Calculated properties

At the SevenNet-0 (machine-learned potential) level, Co2Zr3Si4 [C2/m] shows a shear modulus (Hill average) of 55.77 GPa, a Young's modulus (Hill average) of 149.5 GPa and a Poisson's ratio (Hill average) of 0.340.
At the DFT-r2SCAN level, trigonal Co5Fe3 [P3m1] shows a lattice constant a of 2.486 Å and a lattice constant c of 16.77 Å.
At the PBEsol+DMFT level, the (100) facet of tetragonal GeHfV [P4/nmm] (film 3.7 angstroms in thickness) shows a largest lasting moment of a d shell in the paramagnet of 0.705 μB, a largest instantaneous moment of a d shell of 2.069 μB and a mass enhancement of the quasiparticles of 1.356.
According to DFT-PBEsol, monoclinic Ge8SiSn5 [Cm] has an energy of formation of 0.04 eV per atom.
At the DFT-r2SCAN level, the neutral V_{O} defect in triclinic C4K3N4O2Re [P-1] (28-atom supercell, elemental reference states) shows a defect formation energy of 3.77 eV.
At the r²SCAN-L level, Y7Au2Te2 [Imm2] shows a density of states within about 0.4 eV of the Fermi level of 0.928 states/eV per atom.
At the DFT-HSE06 level, Mn substituting for Cu in stannite Cu2CdSnS4 [I-42m] (1 in 8) (remark: doubtful: the moment doesn't fit the electron count, so bands are partly filled on this k-mesh) shows a calculated widest gap near the Fermi level of 0.873 eV, a calculated gap between filled and empty levels of 0.000 eV, a net spin moment of the cell of 4.75 μB and a largest spin moment on one atom of 4.430 μB. In experiments on undoped Cu2CdSnS4 (I-42m), the band gap is 1.37 eV.
At the DFT (LDA) level, the Mg_{Ge} defect in alpha-GeTe (1 out of 16) shows a calculated widest gap near the Fermi level of 0.437 eV and a calculated gap between filled and empty levels of 0.437 eV. In the lab, undoped GeTe (distorted rock salt, R3m) shows a band gap of 0.6 eV.
According to DFT (LDA), BaSrRh6Zn4 [P6/mmm] (remark: doubtful: it includes the strain energy of another functional's geometry) has an energy of formation of -0.28 eV per atom.
At the DFT-PBEsol level, the (100) facet of tetragonal BaGeLi2O4 [I-42m] (film 8.1 angstroms in thickness) shows a surface energy of 0.86 J/m².
According to HISS, a (100)-oriented slab of CuKO2 (≈9 Å thick, K → Rb substitution at the outermost K sites) has a calculated band gap of 3.31 eV.
According to vdW-DF3-opt2, tetragonal CoGeIrTi [I-4m2] has a calculated gap between filled and empty levels of 0.000 eV.
According to DFT-PBEsol, hexagonal BaO3Pt [P6_3mc] has a bulk modulus of 70 GPa.
At the DFT-PBEsol level, the neutral V_{Te} defect (next to 2 Hg and 2 Zn) in monoclinic HgSeTeZn [Pm] (24 atoms per supercell) shows a calculated widest gap near the Fermi level of 0.364 eV and a calculated gap between filled and empty levels of 0.364 eV.
According to DFT-r2SCAN, the neutral V_{In} defect (site 1 of 3) in monoclinic GaIn3P2Sb2 [Pm] (32-atom supercell, elemental reference states) has a defect formation energy of 1.86 eV.
At the SG4 level, the Ta_{Nb} defect (site 1 of 3) in monoclinic Nb5Ru [C2/m] (1 out of 20) (remark: doubtful: it includes the strain energy of another functional's geometry) shows a substitution energy of -0.10 eV.